Simulation summary

Mg2HfTiO6 in R3, +1.5% uniaxial strain along [0001] / HISS / computed bandgap 6.16 eV
Cs2KCuF6 double perovskite, -2.4% (111) biaxial strain / MACE-MPA-0 (machine-learned potential) / lowest ω_opt(Γ) (< 0 if imaginary) 55.03 cm-1
ZnPbF6 in R-3, +3% [1-100] uniaxial strain, lateral dimensions fixed / PBE0+SOC (remark: without LO-TO splitting) / maximum zone-center phonon frequency (no LO-TO splitting) 586 cm-1
Nb3Mo3Ge2Si in P-62m / r²SCAN / phonon resistivity ρ_ph perpendicular to c at T = 300 K 100.2 uOhm cm / phonon resistivity ρ_ph parallel to c at T = 300 K 40.59 uOhm cm / electron-phonon coupling strength λ 0.345 / electron mean free path at 300 K 4.849 nm
β1-Cu3Al / PBEsol+D3(BJ) (remark: without LO-TO splitting) / maximum zone-center phonon frequency (no LO-TO splitting) 321 cm-1
Ca4PdPtAu2P4 in Imm2 / HSE06 / computed bandgap 0.00 eV
PdNi2Cd3 in P4/mmm / HSE06 / average DOS within approximately ±0.4 eV of the Fermi level 0.305 states/eV per atom
ScSi2 in P6/mmm / r²SCAN / basal-plane resistivity scaling figure of merit (ρ_0λ) 6.886 10⁻¹⁶ Ω m² / c-axis resistivity–mean free path product 10.95 10⁻¹⁶ Ω m²
CN6O in Pnma, at 4 GPa / r2SCAN+D3(BJ) / mean atomic volume 10.9 A^3/atom [expt.: CN6O (Pnma) at ambient pressure: volume = 13.58 Å³/atom (150 K, diffraction)]
MoCo2NiAl2 in I4mm / PBEsol / mean atomic volume 11.8 A^3/atom
Sn7Sb in I-42m, keeping the Sn7Ge lattice / PET-OMAD-S (machine-learned potential) / lowest ω_opt(Γ) (< 0 if imaginary) 32.44 cm-1
Pb3S2Se in C2/c, -2.4% (001) biaxial strain / PBEsol / strain energy 7.265 meV per atom / avg. in-plane stress (+ = tension) -1.852 GPa
Na3HF2 in Immm, -1.6% uniaxial strain along [001] / G0W0+BSE / electron–hole binding energy of the lowest direct excitonic state 1.993 eV / excitation energy of the lowest-lying bright excitonic state 7.442 eV / n(589 nm) with excitonic effects 1.467
TiTeHI in R3m / r²SCAN / effective mass of electrons 0.85 m₀
Cu2Ni2AsP in P4mm / PET-OMat-S (machine-learned potential) / lowest ω_opt(Γ) (< 0 if imaginary) 73.59 cm-1
Nb7Pt in P4/mmm / GFN1-xTB (tight binding) / VRH shear modulus G 41.81 GPa / polycrystalline Young's modulus (Hill) 111.2 GPa / C11 146.9 GPa / C12 86.14 GPa / C13 91.59 GPa / C33 147.8 GPa